First-principles data

Crystal  Symmetry  System  measured  Theory  Result
stibivanite-2M (Sb2VO5)  -  spins ferromagnetic  Sb2VO5 (stibivanite, C2/c): density = 5.12 g/cm³; Sb2VO5 (C2/c): a = 17.989, b = 4.792, c = 5.5 Å (single crystal, single-crystal X-ray diffraction, on the paper's own axes)  DFT (r2SCAN)  lattice constant a 17.87 Å; unit-cell parameter b 4.851 Å; unit-cell parameter c 5.503 Å; ρ 5.233 g/cm3; nearest-neighbor distance averaged over all atoms 1.896 Å; angle β between the conventional lattice vectors a and c 94.96 degrees
SiH2Br2  C2/c  at 6 GPa  -  HSE06+D3  lattice constant a 12.62 Å; unit-cell parameter b 3.964 Å; unit-cell parameter c 14.04 Å; ρ 3.861 g/cm3; nearest-neighbor distance averaged over all atoms 1.754 Å; minimum first-shell coordination distance d_min of Br 2.200 Å
AgTeS2  Pmn21  +1% biaxial strain in the (010) plane  -  DFT (r2SCAN)  lattice constant a 3.689 Å; unit-cell parameter b 7.445 Å; unit-cell parameter c 7.370 Å; ρ 4.915 g/cm3; nearest-neighbor distance averaged over all atoms 2.371 Å; minimum first-shell coordination distance d_min of Te 2.315 Å
Zr6ZnBi2  P-62m  -  -  DFT (r2SCAN)  lattice constant a 7.785 Å; unit-cell parameter c 3.899 Å; ρ 8.361 g/cm3; nearest-neighbor distance averaged over all atoms 2.898 Å
ZrMo2Se4Te2  Cm  -  -  r2SCAN+rVV10  lattice constant a 13.71 Å; unit-cell parameter b 3.450 Å; unit-cell parameter c 10.53 Å; ρ 6.630 g/cm3; nearest-neighbor distance averaged over all atoms 2.602 Å; angle β between the conventional lattice vectors a and c 120.8 degrees
Al4As3Sb  P-4m2  -  -  hybrid DFT (HSE06)  lattice constant a 4.100 Å; unit-cell parameter c 11.60 Å; ρ 3.871 g/cm3; nearest-neighbor distance averaged over all atoms 2.495 Å
Na2Sb2SeS3  Pm  -  -  hybrid DFT (HSE06)  lattice constant a 7.132 Å; unit-cell parameter b 3.980 Å; unit-cell parameter c 7.199 Å; ρ 3.995 g/cm3; nearest-neighbor distance averaged over all atoms 2.650 Å
barium strontium cobalt oxide (BaSrCo4O8)  P-3  +1.5% uniaxial strain along [0001]  -  DFT-PBEsol  lattice constant a 5.234 Å; unit-cell parameter c 8.243 Å; ρ 4.998 g/cm3; nearest-neighbor distance averaged over all atoms 1.940 Å; minimum first-shell coordination distance d_min of Sr 2.499 Å; longest Sr bond length in the first coordination shell 2.499 Å